Simulation summary

Crystal  Symmetry  System  experiment  Theory  Remark  Result
TlSnBr3  Cmcm  -  -  DSH+SOC  -  calculated width of the largest electronic gap close to EF 2.768 eV; calculated E_gap (HOMO-LUMO) 2.768 eV
TiSi  Cmcm  neutral Si vacancy, 24-atom cell  -  HISS  -  DOS within ~0.4 eV of EF 0.429 states/eV per atom
Y2Cr2C3  C2/m  (010) surface, 5.0 Å film  -  PBEsol  -  vacuum work function 3.87 eV
Zr2FePd9  P4/mmm  -  -  PBEsol  -  DOS within ~0.4 eV of EF 0.495 states/eV per atom; spin polarisation near the Fermi level -33.32 %; maximum local spin moment 3.450 μ_B
SrCaZn2Si2(11-20) slab  P-3m1  8.4 Å film  -  HSE06  -  calculated minimum direct band gap 0.944 eV
PrMnGe(100) slab  P4/nmm  4.0 Å film  -  PBEsol  -  specific surface energy 1.48 J/m^2
Sr5Bi3  P63/mcm  Ba substituting for Sr (3-fold site), 1 in 20  -  r²SCAN  -  substitution energy 0.00 eV
Sb4As2Se3  C2/m  -  -  SevenNet-l3i5 (machine-learned potential)  doubtful: it relaxed to a cell whose proportions differ from the given one's by over 8%  ΔHf -0.12 eV atom⁻¹
Ca4GaSb  P4/mmm  neutral antisite Ga on the Sb sublattice, 24-atom cell, from the pure elements  -  r2SCAN+SOC  -  E_f 2.64 eV
Sr6Te5Se  C2/m  -  -  LDA  doubtful: it includes the strain energy of another functional's geometry  ΔHf -1.91 eV atom⁻¹
In4Ga2As3Sb3  Pm  neutral antisite Ga on the Sb sublattice (next to 4 In), 24-atom cell  -  PBEsol  -  DOS within ~0.4 eV of EF 0.177 states/eV per atom
CsAgSe4  P212121  -  volume = 30.79 Å³/atom (diffraction)  PBEsol  -  cell volume per atom 29.5 Å³ per atom
In2TiFCl4  P4/mmm  -  -  HSE06  -  maximum local spin moment 0.870 μ_B
AgCuSn  F-43m  Ag-site Pb, 1 in 8  -  optB88-vdW  doubtful: it includes the strain energy of another functional's geometry  substitution energy 0.17 eV
LaMnIn5  P4/mmm  Hg substituting for In (12-fold site), 1 in 20  -  WC  -  DOS within ~0.4 eV of EF 0.582 states/eV per atom; spin polarisation near the Fermi level -28.96 %; total spin magnetic moment of the cell 11.16 μ_B; maximum local spin moment 3.062 μ_B
IrCo2Ni  -  (11-20) film, about 8 Å thick, with Pt for the outermost Co  -  PBEsol  doubtful: the cells may differ in a second way, such as a distortion that only some of them made, so their differences needn't come from the stated change  vacuum work function 4.98 eV
IrNi7GeSi7  Pm  Ni-site Au (site 7 of 7), 1 in 14  -  LDA  doubtful: it includes the strain energy of another functional's geometry  substitution energy 1.57 eV
Mg2YPd(001) slab  Cmcm  12.4 Å film  -  PBEsol  -  specific surface energy 1.01 J/m^2
SrIr5Zn7  C2  neutral Ir monovacancy (next to 4 Ir and 6 Zn), 26-atom cell, from the pure elements  -  r2SCAN+SOC  doubtful: it includes the strain energy of another functional's geometry  E_f 1.24 eV
BaPtAl2(001) slab  Cmcm  11.0 Å film  -  rMS-RPBEl  -  DOS within ~0.2 eV of EF 0.583 states/eV per atom
ordered WS1.5Se0.5  Imm2  neutral Se monovacancy, 24-atom cell, from the pure elements  -  rev-vdW-DF2  doubtful: it includes the strain energy of another functional's geometry  E_f 2.82 eV
Y4SiSeS2  P2/m  S-site N (site 1 of 2), 25% N  -  HSE03  -  DOS within ~0.4 eV of EF 0.274 states/eV per atom
TiMnO4  I-4m2  -  -  r²SCAN  -  calculated energy gap 0.80 eV
MgOsO4  Cmmm  -  -  PBEsol  -  compression modulus 161 GPa
MnB  Cmcm  (001) surface, 4.4 Å film  bulk MnB (Pnma): band gap = 0 eV (a metal, no gap)  r2SCAN+rVV10  -  calculated energy gap 0.00 eV
MoPt(101) slab  P4/mmm  4.5 Å film  -  BEEF-vdW  -  specific surface energy 2.08 J/m^2
HfTiS2Se2  Pm  atomically thin sheet, 1 layer  -  r2SCAN+D3(BJ)  -  ΔHf -1.49 eV atom⁻¹
Ge2SiN4  I-42d  Ge-site Al, 12.5% Al  -  PBEsol+D3(BJ)  -  total spin magnetic moment of the cell 1.001 μ_B; maximum local spin moment 0.035 μ_B
Li2AuSn2  Fddd  -  -  PBEsol  -  DOS within ~0.4 eV of EF 0.256 states/eV per atom
BaCu3InS4  Ama2  S-site Bi (site 1 of 3), 1 in 16  -  r²SCAN  -  cell length a 10.64 angstrom; length of lattice vector b 10.97 angstrom; lattice parameter c 6.747 angstrom; relative variation of the volume per atom 3.717 %
LiAgCl2  I-42d  neutral antisite Li on the Ag sublattice, 32-atom cell  -  r²SCAN  -  avg. 1NN radial relaxation around the defect (+ outward, − inward) -0.183 angstrom; maximum host-atom displacement Δr_max 0.185 angstrom
half-Heusler TiNiGe(110) slab  -  7.9 Å film  -  HSE06  -  VBM depth below vacuum 4.28 eV